DFT (r2SCAN) gives NaBe4N3 (P4/mmm) a formation energy of -0.97 eV/atom.
hybrid DFT (HSE06) predicts that lanthanum cobaltate (P-1, No. 2) has a largest atomic moment of 3.02 μB, a magnetisation of 0.41 T and a lead of parallel spins over the best other order of 19 meV per magnetic atom. Experimentally, LaCoO3 (perovskite, pseudocubic) has a saturation moment per atom of 0.7 μB (10 K, per Co, at 25 kOe in plane; epitaxial film, tensile-strained on SrTiO3/Si(100), SQUID magnetometry).
DFT (PBE) gives strontium metatantalate (P-31m, No. 162) a density of 6.80 g/cm³, an energy above competing phases of 13 meV/atom and a cohesive energy of 7.08 eV/atom.
hybrid DFT (HSE06) gives Cs<sub>2</sub>KCl<sub>3</sub> (Cmcm, No. 63) a calculated band gap of 6.08 eV.
hybrid DFT (HSE06) gives TiBAsO<sub>6</sub> (P2, No. 3) a volume of 12.8 Å³/atom.
DFT (r2SCAN) predicts that CuCo(CO<sub>3</sub>)<sub>2</sub> (P-1, No. 2) has a formation energy of -1.27 eV/atom.
the Hubbard-I limit (on PBEsol, with multiplets scaled to measurement) gives Ba<sub>3</sub>Tm<sub>2</sub>S<sub>6</sub> (R-3c, No. 167) a f ion's valence in the Hubbard-I limit of 3 and an energy to bring an electron from the filled bands into the f shell, in the Hubbard-I limit of 3.3 eV.
r2SCAN+rVV10 gives pyrite-type manganese ditelluride a spin polarisation of a current along its best direction of 15 %, a largest altermagnetic splitting of 0.27 eV, a mean altermagnetic splitting of 0.050 eV and a lead of the best altermagnetic order over the best other of 0.0 meV per magnetic atom.